Simulation summary

Measurements on CsPbBr3 (Pm-3m) find a volume of 40.45 Å³/atom (diffraction). According to DFT-LDA, cubic CsPbBr3 (Pm-3m) has an average volume per atom of 38.1 Å³ per atom.
At the GGA-PBE level, Mg3Cd2Zn3O8 (P3m1) shows an average volume per atom of 13.3 Å³ per atom.
Measurements on Ta2O5 (Pmmm) at ambient pressure find a volume of 12.73 Å³/atom (diffraction). According to vdW-DF-cx, B-Ta2O5 (C2/c) (under 6 GPa pressure) has an average volume per atom of 11.4 Å³ per atom.
According to SevenNet-0 (machine-learned potential), SnHfO4 (Pmn2_1) has an average volume per atom of 12.7 Å³ per atom.
Measurements on GaN (P63mc) find a band gap of 3.44 eV (direct). At the WC level, GaN shows a theoretical band gap of 1.80 eV.
According to GGA-PBE, Al4Ni3Co (R-3m) (+1.5% biaxial strain parallel to (0001)) has an electronic DOS in a window of about ±0.2 eV centered on the Fermi energy of 0.510 states/eV per atom, a strain energy of 5.934 meV per atom and a half-trace of the in-plane stress tensor (compression negative) of 5.057 GPa.
According to GGA-PBEsol, Pd2GeSi (P21) has an average volume per atom of 14.9 Å³ per atom.
According to LDA (VWN), ordered Hf0.5Ti0.5S2 (P-3m1) (uniaxially strained by -1.2% along [0001]) has a theoretical band gap of 0.00 eV.
At the GGA-PBE level, MoHfSi2C4 (P3m1) (-3% biaxial strain parallel to (0001)) shows a theoretical band gap of 0.00 eV.
As measured, PtTe2 (P-3m1) has a volume of 24.43 Å³/atom (diffraction). According to DFT-LDA, moncheite (PtTe2) has an average volume per atom of 23.8 Å³ per atom.
At the PET-OMat-S (machine-learned potential) level, VTa3O10 (Amm2) (+4.5% [001]/[100] shear strain) shows a strain energy of 0.135 meV per atom and a shear stress component of 0.113 GPa.
At the DFT-LDA level, ordered Zr0.5Ti0.5NBr (Pmm2) (remark: doubtful) shows a hole conductivity effective mass (directional harmonic mean) of 0.441 m_e.